Simulation summary

1. ordered Si$_{0.875}$Ge$_{0.125}$ (P$\bar{4}$3m, cubic): LDA+SOC theoretical direct band gap 0.270 eV
2. O6 Sc1 Sr2 Ta1 (Pmm2, orthorhombic): WC theoretical direct band gap 1.364 eV
3. wurtzite boron nitride, uniaxially strained by -1.5% along [0001]: PBEsol+D3(BJ) theoretical direct band gap 8.236 eV; vs expt.: BN (hexagonal (h-BN), P63/mmc): smallest direct gap = 6.4 eV (film, 300 K, photocurrent spectroscopy)
4. B2 Ca1 I8 (P$\bar{3}$m1, trigonal): HSE06@PBE theoretical direct band gap 2.420 eV
5. ordered Mg$_{0.5}$Zn$_{0.5}$O (Cm, monoclinic), +1% equibiaxial strain in (100): HSE06+D3(BJ)-ATM theoretical direct band gap 3.729 eV; vs expt.: Mg0.5Zn0.5O (alloy, P63mc): band gap = 4.5 eV (film)
6. lead hafnium oxide (Amm2, orthorhombic): PBEsol theoretical direct band gap 2.821 eV; vs expt.: PbHfO3 (perovskite, Pbam): band gap = 3.4 eV (optical measurement)
7. ZrSnS4, sheet: HSE06 theoretical direct band gap 1.855 eV
8. B1 calcium monosulfide, +2.4% equibiaxial strain in (111): GW (G0W0 from PBE) theoretical direct band gap 5.018 eV; vs expt.: unstrained CaS (NaCl structure, Fm-3m): smallest direct gap = 5.34 eV (2 K, at X)